B2 IrTi was studied in r²SCAN+rVV10, where its atomic volume equals 15 Å^3/atom. As measured, IrTi (P4/mmm) has a volume of 14.74 Å³/atom (diffraction).

The point defect Pd_Al in ordered In0.25Al0.75P (P-43m, #215) was studied in r²SCAN, against HSE06's band edges, where its position of the defect's donor level below E_CBM equals 1.75 eV, its acceptor ionization energy equals 1.16 eV and its deepest defect level measured from the nearest band edge equals 1.16 eV.